Calculated properties

Q: What does HSE06@PBE give for KNaSbNbO6 (space group F-43m) (+3% biaxial strain in the (110) plane)?
A: The calculated smallest direct gap is 3.611 eV.

Q: What does DFT-PBEsol give for ordered Hf0.25Ti0.75Si (space group Pm)?
A: The volume is 15 Å³/atom.

Task: estimate the PET-OMat-S (machine-learned potential) result for Pt7Ir (space group Cmmm) (-0.5% biaxial strain in the (001) plane).
Answer: volume 15 Å³/atom

Q: What does GFN1-xTB (tight binding) give for ordered WSe1.75Te0.25 (space group Cm) (remark: without LO-TO splitting)?
A: The highest zone-center phonon frequency is 308 cm-1.

Q: What does DFT (LDA) give for ZrCoAs (space group P-42m)?
A: The density of states within about 0.4 eV of the Fermi level is 0.554 states/eV per atom.

Q: What does DFT-PBEsol give for NiCoRuSi6 (space group P3m1) (+1% biaxial strain in the (0001) plane)?
A: The density of states within about 0.2 eV of the Fermi level is 0.362 states/eV per atom, the energy relative to the unstrained cell is 2.181 meV/atom and the mean in-plane stress, positive in tension is 2.670 GPa.

Q: What does optB88-vdW give for InLiH2F2 (space group R3m)?
A: The formation energy is -1.4 eV/atom.

Task: estimate the rev-vdW-DF2 result for ordered Ti0.5Zr0.5Te2 (space group P2/m) (-1.2% uniaxial strain along [010]).
Answer: lattice constant a 6.598 Å, lattice constant b 3.792 Å, lattice constant c 6.706 Å, density 6.429 g/cm³, mean distance to the nearest neighbour 2.808 Å and shortest distance from Ti to its first shell of neighbours 2.783 Å
In experiments on Ti0.5Zr0.5Te2 (P2/m), c = 6.55 Å (X-ray diffraction, on the paper's own axes).

Task: estimate the DFT-r2SCAN result for antifluorite diberyllium carbide (-2.25% uniaxial strain along [111]).
Answer: mean electron effective mass 0.29 m_e

Q: What does EAM (force field) give for FeNi (space group Fmmm) (+1% uniaxial strain along [100])?
A: The volume is 11 Å³/atom.
Experiment gives unstrained FeNi (P4/mmm) a volume of 11.49 Å³/atom (diffraction).

Q: What does DFT-PBEsol give for CoPt3Ni2Cu6 (space group Pmm2) (+1.2% biaxial strain in the (100) plane)?
A: The longest distance from Ni to its first shell of neighbours is 2.664 Å and the strain normal to the (100) plane is -0.986 %.

Q: What does DFT-PBEsol give for Ti2NbHfSi4 (space group Pmmm) (-0.8% biaxial strain in the (100) plane)?
A: The calculated band gap is 0.0 eV.